First-principles data

r2SCAN gives a (10-10)-oriented Ru3Ir2Co surface (space group P-3m1, no. 164) (thickness t = 6.9 Å) a work function Φ of 4.8 eV.

rev-vdW-DF2 gives Mg2CoBr6 (space group P-31m, no. 162) a magnetic moment per atom of 0.3 Bohr magnetons per atom.

PBEsol+U predicts that a neutral O vacancy (site 1 of 2) in Mg5NiO6 (space group C2/m) (36-atom cell) has a total spin moment ms of the cell of 6 μ_B and a largest local spin magnetic moment μ_spin of 1.694 μ_B.

PBEsol predicts that the (110) surface of WRu2Ga (space group P4/mmm) (6.3 Å film) has a work function Φ of 4.9 eV.

HSE06 predicts that Si-site Al (Al(Si)) (site 5 of 5) in TiW4Si10 (space group I4/mmm, no. 139) (10% Al doping) has an electronic density of states near the Fermi level (within about 0.4 eV) of 0.198 states/eV per atom.

PET-MAD-S 1.6 (machine-learned potential) predicts that Ge substituting for P (site 3 of 4) in In4P2AsSb (space group Cm) (1 in 8) has a substitution energy of 1.2 eV.

optPBE-vdW predicts that 3R-tantalum disulphide has a V/N of 20 Å^3/atom. As measured, TaS2 (Fmm2) has a volume of 35.06 Å³/atom (diffraction).

r2SCAN gives a (0001)-oriented Mn2Ga2Si surface (space group P-3m1, no. 164) (thickness t = 14.9 Å) a magnetic moment per atom of 1.0 Bohr magnetons per atom.

r2SCAN+SOC predicts that TaNbSn2S4Se4 (space group P-1, no. 2) has an electronic density of states near the Fermi level (within about 0.4 eV) of 0.342 states/eV per atom.

r2SCAN gives Sc-site Cr (Cr(Sc)) in thortveitite (scandium pyrosilicate) (1/8 substitution) (remark: doubtful: the cell isn't fully relaxed) a total spin moment ms of the cell of 3 μ_B and a largest local spin magnetic moment μ_spin of 2.604 μ_B.

r2SCAN gives germanium disulphide (space group I-42d, no. 122) an a of 5.680 angstrom and a unit-cell parameter c of 9.013 angstrom. Measurements on GeS2 (I-42d) find a = 5.48, c = 9.14 Å (II).

PBEsol gives a (100)-oriented PbB2Se4 surface (space group I422, no. 97) (thickness t = 3.7 Å) an electron affinity of 4.4 eV.

r2SCAN predicts that Ba3CaRu2O8Cl (space group P1, no. 1) (two widely spaced dopants) has an electronic density of states near the Fermi level (within about 0.4 eV) of 0.566 states/eV per atom.

LDA gives GaSiTe4 (space group I-4, no. 82) an electronic density of states near the Fermi level (within about 0.4 eV) of 0.620 states/eV per atom.

MACE-MPA-0 (machine-learned potential) predicts that Ta8Pd (space group I4/mmm, no. 139) has a V/N of 18 Å^3/atom.

r2SCAN+rVV10 gives Pb-site Al (Al(Pb)) (site 2 of 3) in Pb4Hf3TiO12 (space group Pm, no. 6) (12.5% Al doping) a calculated max. energy gap near EF of 2.720 eV and a calculated E_LUMO − E_HOMO of 0.394 eV.